Computed values

1. (110)-oriented orthorhombic MgRuIn2 surface [#63], film thickness 9.7 Å: SG4 work function 3.59 eV
2. In2AlBSb4 [Amm2]: r2SCAN density of states within about 0.4 eV of the Fermi level 0.075 states/eV per atom
3. hexagonal In3PAs2 [#186], neutral P vacancy, calculated in a cell of 36 atoms: HSE06 calculated widest gap near the Fermi level 0.249 eV, calculated gap between filled and empty levels 0.000 eV, net spin moment of the cell 0.998 μB, largest spin moment on one atom 0.110 μB [experiment: undoped In3PAs2 (alloy, F-43m): band gap = 0.7 eV (0 K, transmission edge and photoluminescence)]
4. (001)-oriented cubic ZrS2 surface [#227], film thickness 10.3 Å: MS-B86bl electron affinity 4.93 eV
5. (110)-oriented β-SrHN surface, film thickness 10.4 Å: PBEsol surface energy 0.54 J/m²
6. (110)-oriented cubic VMnAl2 surface [#216], film thickness 16.6 Å: LDA (remark: doubtful: it includes the strain energy of another functional's geometry) surface energy 2.84 J/m²
7. trigonal MgScGa [#157]: HSE06 density of states within about 0.4 eV of the Fermi level 0.240 states/eV per atom
8. monoclinic SrTaF7 [#11], Se replacing F (site 3 of 5), 1 of 28 replaced: HSE06 calculated gap between filled and empty levels 2.484 eV, net spin moment of the cell 1 μB, largest spin moment on one atom 0.581 μB
9. rhombohedral ordered SrPbSTe0.75Se0.25 [#160]: WC hole mass (harmonic mean over directions) 0.481 m_e
10. tetragonal Hf2NbAl [#123], neutral Nb-on-Hf antisite, 32 atoms per supercell, pure elements as reference: PBEsol formation energy 0.09 eV
11. orthorhombic ordered Cs0.5Rb1.5CdSnTe4 [#16]: HSE06 formation energy -0.76 eV per atom
12. Ga6PSb5 [Pm]: r2SCAN lattice constant a 7.377 Å, lattice constant b 4.259 Å, lattice constant c 10.42 Å